| crystal | space group | system | measured | theory | remark | result |
|---|---|---|---|---|---|---|
| ferroelectric LiNbO₃ | - | +2.4% uniaxial strain along [11-20], other dimensions held | - | SevenNet-0 (machine-learned potential) | - | strain energy E_s 2.913 meV/atom; σ_uniaxial (tensile > 0) 3.365 GPa |
| Bi₂FeAlO₆ | P4/mmm | at 6 GPa | - | optB88-vdW | - | density of states within about 0.2 eV of the Fermi energy 0.325 states/eV per atom; spin polarization P close to the Fermi level -60.19 % |
| KCoF₃ | P4/mmm | -3% uniaxial strain along [100], other dimensions held | unstrained KCoF3 (P4/mmm): ordered moment 3.33 μB (powder, for Co, neutron diffraction) | AM05 | - | density of states within about 0.4 eV of the Fermi energy 0.686 states/eV per atom; largest local spin magnetic moment μ_spin 2.613 μ_B; strain energy E_s 4.518 meV/atom; σ_uniaxial (tensile > 0) -4.599 GPa |
| Ga₆P₅As | Cm | - | - | MACE-MPA-0 (machine-learned potential) | - | softest optical mode frequency at q = 0 (negative if unstable) 61.85 cm-1 |
| CsTiCl₃ | P6₃/mmc | -1.5% biaxial strain in the (0001) plane, other dimensions held | - | PBE | - | mean NN distance 2.738 Å; distance from cesium to the closest atom in its first coordination shell 3.622 Å; maximum distance from Cs to its first-shell neighbors 3.764 Å |
| HfMo₂ReS₈ | P3m1 | -3% uniaxial strain along [0001] | - | PBE+D3(BJ) | - | density of states within about 0.4 eV of the Fermi energy 0.271 states/eV per atom; spin polarization P close to the Fermi level 12.43 %; largest local spin magnetic moment μ_spin 0.364 μ_B; strain energy E_s 4.548 meV/atom; σ_uniaxial (tensile > 0) -2.555 GPa |
| Lu₃ZrS₄ | Pm-3m | - | - | PBE | doubtful | density of states within about 0.2 eV of the Fermi energy 0.585 states/eV per atom |
| LaCo₂GeSi | I4mm | -2.25% biaxial strain in the (110) plane | - | PBEsol | - | density of states within about 0.2 eV of the Fermi energy 0.898 states/eV per atom; strain energy E_s 12.70 meV/atom; mean in-plane stress (negative in compression) -5.238 GPa |
| NbWAs₂P₂ | Cm | - | - | PET-OMat-S (machine-learned potential) | without LO-TO splitting | maximum zone-center phonon frequency (no LO-TO splitting) 357 cm-1 |
| TaMo₃S₈ | Imm2 | -1.5% biaxial strain in the (010) plane | - | LDA | - | density of states within about 0.4 eV of the Fermi energy 0.280 states/eV per atom |
| RhCo | R-3m | - | - | RPBE | - | magnetic moment 1.18 Bohr magnetons per atom |
| Sc₂InAl₃N₆ | Cm | - | - | r2SCAN | - | electron effective mass 0.61 m0 |
| KSrCO₃F | P-6m2 | -0.75% uniaxial strain along [0001] | unstrained KSrCO3F (P-6m2): volume 16.07 Å³/atom (293 K, diffraction) | PBE | - | atomic volume 16.8 Å3/atom |
| HfTiSe4 | - | sheet | - | r2SCAN | - | electron affinity 5.36 eV |
| YAl2GaN4 | Cmmm | - | - | PET-MAD-S 1.6 (machine-learned potential) | - | atomic volume 10.2 Å3/atom |
| HfSn₃O₈ | P-4m2 | at 16 GPa | - | revPBE | - | calculated energy gap 1.73 eV |